Calculated properties

LDA predicts that germanium oxide (GeO$_{2}$) (P2$_{1}$/c) has a V/N of 13.7 Å3/atom. As measured, GeO2 (P42/mnm) has a volume of 9.23 Å³/atom (diffraction).
r²SCAN gives HgSb$_{2}$Se$_{2}$Cl$_{2}$ (C2/m) a V/N of 29.5 Å3/atom.
optB88-vdW predicts that galena (PbS) (Fm-3m) (+0.5% uniaxial strain along [110]) has a V/N of 28.1 Å3/atom. In experiments on unstrained PbS (Fm-3m), the volume is 25.86 Å³/atom (120 K, diffraction).
PET-OMat-S (machine-learned potential) gives Al$_{6}$GaP$_{2}$As$_{5}$ (R3m) a V/N of 22.8 Å3/atom.
r²SCAN predicts that ZnCuIr$_{2}$ (P4mm) (-0.75% uniaxial strain along [100]) has a V/N of 13.4 Å3/atom.
GGA-PBEsol predicts that AuVTi$_{2}$ (P4/mmm) has a V/N of 15.4 Å3/atom.
GGA-PBEsol gives Sn$_{4}$Mn (Fmmm) a V/N of 23.8 Å3/atom.
HSEsol gives Sr2Cr3As2O2 (I-4m2) (-2% biaxial strain in the (001) plane) a V/N of 16.4 Å3/atom.
PET-MAD-S 1.6 (machine-learned potential) predicts that CuAuZn$_{4}$ (P4/mmm) has a V/N of 14.1 Å3/atom.
LDA predicts that scandium orthotantalate (ScTaO$_{4}$) (P2$_{1}$/c) has a V/N of 11.5 Å3/atom.
GGA-PBEsol gives Zn$_{2}$NbMg (Fm$\bar{3}$m) a V/N of 15.9 Å3/atom.
GGA-PBEsol predicts that TiVSiC$_{3}$ (P3m1) has a V/N of 11.4 Å3/atom.
SevenNet-l3i5 (machine-learned potential) predicts that Cu$_{5}$Ni (C2/m) has a V/N of 11.6 Å3/atom.
GFN1-xTB (tight binding) gives ordered Si$_{0.5}$Ge$_{0.5}$ (P3m1) a V/N of 23.1 Å3/atom.
PET-MAD-S 1.6 (machine-learned potential) predicts that zinc-blende Sn$_{0.5}$Ge$_{0.5}$ (-1.5% biaxial strain in the (110) plane) has a V/N of 28.6 Å3/atom.
r²SCAN+rVV10 predicts that CuIr$_{2}$Ru (P4/mmm) has a V/N of 13.4 Å3/atom.
GGA-PBEsol gives NaMg2AlS4 (I-42m) a V/N of 22.4 Å3/atom.
r²SCAN gives SnAuZr$_{4}$C$_{2}$ (P$\bar{6}$m2) a V/N of 17.6 Å3/atom.
GGA-PBEsol gives AuKSe$_{2}$ (P4/mbm) (-2% biaxial strain in the (100) plane) a V/N of 26.5 Å3/atom. As measured, unstrained AuKSe2 (P4/mbm) has a volume of 27.16 Å³/atom (diffraction).
TM gives CdNi$_{2}$Ba (R$\bar{3}$m) a V/N of 22.4 Å3/atom.
r²SCAN predicts that Ti2CdN (Cmcm) has a V/N of 14.1 Å3/atom.
r²SCAN+rVV10 predicts that In$_{2}$ScYN$_{4}$ (C2/m) (+2.4% biaxial strain in the (001) plane) has a V/N of 13.1 Å3/atom.
HSE predicts that Sc$_{2}$O (P4/nmm) has a V/N of 15.2 Å3/atom.
GGA-PBEsol predicts that LiIrNb (P$\bar{6}$2m) has a V/N of 14.5 Å3/atom.
HISS gives Zn$_{2}$CdS$_{2}$Se (C222) a V/N of 20.1 Å3/atom.
MS-B86bl gives CdPd$_{7}$ (Fm$\bar{3}$m) a V/N of 15.2 Å3/atom.
HSE06+D3(BJ) gives AuAsCO (P2$_{1}$/m) a V/N of 20.6 Å3/atom.
AM05 gives Zn$_{4}$RhSc (F$\bar{4}$3m) a V/N of 14.1 Å3/atom.
MS-B86bl gives TlPtTiLi (F$\bar{4}$3m) a V/N of 16.2 Å3/atom.
LDA predicts that In$_{2}$LiPd (Fm$\bar{3}$m) has a V/N of 16.6 Å3/atom.
r²SCAN predicts that Ag$_{2}$Ti$_{2}$ScIn (I4mm) has a V/N of 18.9 Å3/atom.
MACE-MPA-0 (machine-learned potential) predicts that BiEr$_{2}$Te (R$\bar{3}$m) has a V/N of 29.8 Å3/atom.